RuOs (P-6m2) was studied in DFT-r2SCAN, where its ρ equals 17.59 g cm⁻³, its E_compound − E_competing phases equals 3 meV atom⁻¹, its crystal binding energy relative to isolated atoms equals 7.22 eV per atom and its N(EF) equals 0.67 per eV per atom. Within AMSET (on r2SCAN's bands), BaRh2Ge4S6 (Pbca) is found to have a μn in the cell of 34.7 cm2/V·s and a hole drift mobility in the PV cell of 28.3 cm2/V·s. the InCoMn2(010) surface (No. 44) was studied in DFT-r2SCAN, where its E_surf equals 1.38 J m⁻². LiPH2Se2 (C2/m) was studied in DFT-HSE06, where its computed energy gap equals 2.62 eV. Within DFT-r2SCAN, Zr3C2Bi (No. 194) is found to have a mean atomic volume of 16.8 Å3/atom. Within r2SCAN+rVV10, the gray As(0001) surface (No. 166) is found to have an E_surf of 0.25 J m⁻². Within DFT-r2SCAN, W2Si (No. 70) is found to have a ρ of 15.21 g cm⁻³, an E_compound − E_competing phases of -1 meV atom⁻¹, a crystal binding energy relative to isolated atoms of 7.03 eV per atom and a N(EF) of 0.39 per eV per atom. ZnCu2GeTeS3 (No. 8) was studied in r2SCAN+rVV10, where its ρ equals 5.03 g cm⁻³, its E_compound − E_competing phases equals 50 meV atom⁻¹ and its crystal binding energy relative to isolated atoms equals 3.65 eV per atom. PdNb2Se6 (No. 12) was studied in r2SCAN+DMFT at 600 K with a fixed double counting, where its magnetic-ion contribution to the states at the poorer edge of the DMFT gap (0 if there is no gap or a wide band sets it) equals 0.00 %. PbAg8Na3 (No. 160) was studied in DFT-r2SCAN, where its mean atomic volume equals 20.8 Å3/atom. Ni2Th4C5 (No. 10) was studied in the RPA on the volume (on r2SCAN's orbitals), where its V0 (RPA) equals 16.18 Å3/atom. Within DFT-r2SCAN, Ru2CrGe (Fm-3m) is found to have a magnetic moment per atom of 0.00 Bohr magnetons per atom. Within r2SCAN0, HfSiO4 (No. 141) is found to have a computed energy gap of 8.48 eV. In the lab, HfSiO4 (amorphous) shows a band gap of 6.0 eV. C15 V2Ta was studied in the RPA on formation and cohesion (on r2SCAN's orbitals), where its formation energy in the random phase approximation equals -0.102 eV per atom. Cr2F5 (No. 15) was studied in a test of r2SCAN+U's magnetic order (no splitting calculated) (remark: not an altermagnet), where its HSE06 mean altermagnetic band splitting equals 0.000 eV. Within DFT-HSE06, CaBa2I6 (No. 14) is found to have a computed energy gap of 4.48 eV. TaTiTe4 (No. 164) was studied in PBEsol+DMFT at 600 K with a fixed double counting, paramagnetic, where its Eg (DMFT, paramagnetic) equals 0.0 eV, its DMFT mass renormalization equals 1.10, its DMFT electronic specific heat coefficient per formula unit equals 10.2 mJ/(mol K²), its largest DMFT instantaneous local moment m_inst along the spin quantisation axis equals 1.54 μB and its maximum persistent local magnetic moment along one axis in the paramagnetic state (DMFT) equals 0.10 μB. Within DFT-r2SCAN, MgPt3O6 (Cmmm) is found to have a bulk modulus K of 212 GPa. Mg4TeSe3 (No. 160) was studied in r2SCAN+rVV10, where its formation energy per atom equals -1.32 eV per atom. the Ba4P2O(010) surface (No. 64) was studied in DFT-r2SCAN, where its E_surf equals 0.46 J m⁻². KCaSiO4H (No. 4) was studied in r2SCAN+rVV10, where its modulus of elasticity in shear equals 45 GPa and its modulus of elasticity equals 113 GPa. Within DFT-r2SCAN, Pd3Cs2 (No. 166) is found to have a bulk modulus K of 18 GPa. the Y4SbTe3(100) surface (No. 139) was studied in r2SCAN+rVV10, where its E_surf equals 0.58 J m⁻². CaC2-type BaO2 was studied in DFT-r2SCAN, where its mean atomic volume equals 16.9 Å3/atom. Measurements on BaO2 (I4/mmm) find a volume of 16.52 Å³/atom (diffraction).